| compound | space group | case | method | result | expt. |
|---|---|---|---|---|---|
| WMnIr<sub>2</sub> | #25 | - | DFT (r2SCAN) | bulk modulus K 275 GPa | - |
| Ti<sub>2</sub>WO<sub>7</sub> | #4 | - | PET-MAD, harmonic, on a structure that the potential relaxed and DFT didn't | frequency of the softest zone-centre optic mode with a machine-learning interatomic potential (negative when imaginary) 28 cm^-1; ω<sub>max</sub>(Γ) (MLIP, no LO-TO splitting) 945 cm^-1; MLIP-predicted frequency of the softest cell-doubling mode (negative for an unstable mode) 15 cm^-1; phonon ω<sub>max</sub> (MLIP) 978 cm^-1 | - |
| chalcopyrite cadmium silicon arsenide | #122 | light: lamp, lifetime: 1, gap: HSE06, bands: semilocal | HSE06, with r²SCAN's spin-orbit correction | theoretical bandgap of the PV cell absorber 1.39 eV | band gap 1.6 eV |
| Mg<sub>3</sub>TiO<sub>5</sub> | #12 | - | DFT (r2SCAN) | E<sub>f</sub> -3.06 eV per atom | - |
| Cr2Si | Pmmn | - | DFT (r2SCAN) | volume 12.3 Å³/atom | - |
| ZrP<sub>2</sub>S<sub>6</sub> | #84 | - | DFT (r2SCAN) | theoretical density 2.60 g/cm3; decomposition energy ΔE<sub>d</sub> (compound minus competing phases) -15 meV per atom; cohesive energy (E<sub>coh</sub>) 4.15 eV per atom | - |
| ordered Ba<sub>0.25</sub>Sr<sub>0.75</sub>AgBi(0001) | #164 | - | r²SCAN+rVV10 | surface energy per unit area 0.83 J m⁻² | - |
| Na<sub>3</sub>SrCrW<sub>2</sub>ReO<sub>12</sub> | #1 | - | r²SCAN+U, by a search for non-collinear orders | net magnetisation with non-collinear spins allowed 0.00 μB per formula unit | - |
| palladium monocarbide | #65 | - | r²SCAN+rVV10 | magnetic moment per atom 0.00 μB/atom | - |
| Li<sub>6</sub>Al<sub>3</sub>TaF<sub>20</sub> | #35 | - | DFT (r2SCAN) | magnetic moment per atom 0.00 μB/atom | - |
| Pb4PdTi3O11 | P4mm | - | a learned potential, on a structure that the potential relaxed and DFT didn't | V<sub>MLIP</sub> (MLIP-relaxed geometry, not DFT-relaxed) 13.87 Å³/atom; E<sub>f</sub> (MLIP energy and geometry, not DFT-relaxed) -2.072 eV per atom; MLP-predicted formation energy with respect to competing phases for a structure relaxed by the MLP only, without DFT 62 meV per atom | - |
| anatase-type ZrO2 | I41/amd | (213) surface | DFT (r2SCAN) | surface energy per unit area 1.22 J m⁻² | ZrO2 (amorphous): mean surface energy 0.7 J/m² (surface enthalpy, derived from experimental data) |
| MoOF | #31 | - | r²SCAN+U | theoretical density 5.58 g/cm3; decomposition energy ΔE<sub>d</sub> (compound minus competing phases) 46 meV per atom | - |
| Sr<sub>2</sub>LaTaO<sub>6</sub> | #2 | - | DFT (r2SCAN) | theoretical density 6.56 g/cm3; cohesive energy (E<sub>coh</sub>) 6.63 eV per atom | - |
| NdNiSb(310) | #216 | NM calculation | DFT (r2SCAN) | surface energy per unit area 1.24 J m⁻² | - |
| Co<sub>2</sub>GaF<sub>7</sub> | #15 | - | r²SCAN+U | theoretical density 4.62 g/cm3; decomposition energy ΔE<sub>d</sub> (compound minus competing phases) 30 meV per atom | - |
| AlTa<sub>3</sub>N<sub>6</sub> | #146 | - | DFT (r2SCAN) | theoretical bandgap energy 2.01 eV | - |
| In2MoO5 | Cmcm | - | r²SCAN+U | largest atom-resolved magnetic moment 1.07 μB; volume magnetization μ<sub>0M</sub> 0.00 T; energy of the lowest non-ferromagnetic order relative to the ferromagnetic state -14 meV per magnetic atom | - |
| Mn<sub>4</sub>Fe<sub>5</sub> | #164 | - | DFT (r2SCAN) | largest atom-resolved magnetic moment 3.19 μB; volume magnetization μ<sub>0M</sub> 0.81 T; absolute DOS spin polarization at E<sub>F</sub> 24 %; energy of the lowest non-ferromagnetic order relative to the ferromagnetic state -85 meV per magnetic atom | - |
| FeScRuO<sub>5</sub> | #14 | - | r²SCAN+U | E<sub>f</sub> -2.16 eV per atom | - |
| NbWO<sub>5</sub> | #15 | - | r²SCAN+U | theoretical density 6.91 g/cm3; decomposition energy ΔE<sub>d</sub> (compound minus competing phases) 32 meV per atom | - |
| CsFeMoO<sub>5</sub> | #52 | - | DFT (r2SCAN) | volume 21.8 Å³/atom | - |
| iron(III) fluoride | #141 | - | r²SCAN+U | E<sub>f</sub> -2.48 eV per atom | FeF3 (R-3c): formation enthalpy -1042.3 kJ/mol, or -2.7007 eV/atom (298 K) |
| YNiCoO4 | Pnma | - | r²SCAN+U | E<sub>f</sub> -2.13 eV per atom | - |
| Sc3Sn4B | P-1 | - | DFT (r2SCAN) | volume 21.3 Å³/atom | - |
| Ni<sub>2</sub>GaSiS<sub>4</sub> | #82 | double counting: fixed, bands: pbesol, kelvin: 600 | PBEsol+DMFT at 600 K with a fixed double counting | DMFT magnetic-ion character of the band-edge states (lesser of the two edge values, 0 if there is no gap or a broad band defines it) 0.00 % | - |
| Bi2O3 | R32 | - | DFT (r2SCAN) | magnetic moment per atom 0.00 μB/atom | - |
| Au<sub>3</sub>HSe<sub>2</sub>O<sub>8</sub> | #12 | - | DFT (r2SCAN) | theoretical density 6.46 g/cm3; decomposition energy ΔE<sub>d</sub> (compound minus competing phases) 41 meV per atom; cohesive energy (E<sub>coh</sub>) 3.34 eV per atom | - |
| CuRuO<sub>3</sub> | #47 | - | DFT (r2SCAN) | volume 13.6 Å³/atom | - |
| MnPdPt | #25 | - | DFT (r2SCAN) | E<sub>f</sub> -0.51 eV per atom | - |
| Nb<sub>2</sub>VMn<sub>6</sub> | #8 | - | DFT (r2SCAN) | bulk modulus K 88 GPa | - |
| ScPd<sub>2</sub>Bi | #225 | - | r²SCAN+rVV10 | theoretical density 10.45 g/cm3; cohesive energy (E<sub>coh</sub>) 4.61 eV per atom; D(E<sub>F</sub>) 0.315 per eV per atom | - |